Calculated properties

ordered Cd0.25Zn0.75O (P-4m2), -1.5% biaxial strain in the (001) plane | CHGNet 0.3.0 (machine-learned potential) | mean atomic volume: 13.4 A^3/atom
ordered Ta0.5Nb0.5Co3 (Pmm2) | HSE06 | mean atomic volume: 13.0 A^3/atom
Pt5Al3 (Cmmm) | PBEsol | mean atomic volume: 14.4 A^3/atom
RbCN5O2 (Cc) | HSE06 | mean atomic volume: 15.9 A^3/atom [experiment: volume 14.79 Å³/atom (100 K, diffraction)]